We ran RPBE on tetragonal copper monoxide(101) in #131 (7.7 Å film) and found that its calculated electronic band gap is 0.0 eV.
We ran RPBE on HCu2PO5 in Pnnm (remark: doubtful: the cell isn't fully relaxed) and found that its formation energy per atom is -1.1 eV per atom. Experiment gives it a formation enthalpy of -1384 kJ/mol (powder, 298.15 K, acid-solution calorimetry in 5 N HCl).